First-principles data

DFT-r2SCAN run on RuPd (space group R-3m) finished: V/N = 14.1 Å³ per atom
r2SCAN+D3(BJ)-ATM+SOC run on ZrHf2S6 (space group Cm) finished: V/N = 22.3 Å³ per atom
rev-vdW-DF2 run on AlCuNi2 (space group I4/mmm) finished: V/N = 11.5 Å³ per atom
PET-OMAD-S (machine-learned potential) run on AuBa2O2Br (space group R-3m) finished: V/N = 26.5 Å³ per atom
DFT-PBEsol run on HfInPd2 (space group Cmmm) finished: V/N = 17.7 Å³ per atom
DFT-r2SCAN run on CaRu2Al3 (space group P4/mmm) finished: V/N = 16.4 Å³ per atom
HISS run on cristobalite-type GeO2 (space group P4_12_12), +0.75% uniaxial strain along [100] finished: V/N = 15.8 Å³ per atom [measured: unstrained GeO2 (P42/mnm): volume 9.22 Å³/atom (diffraction)]
DFT (LDA) run on MgRb2GeTe4 (space group I-42m), -0.8% biaxial strain in the (100) plane finished: V/N = 32.4 Å³ per atom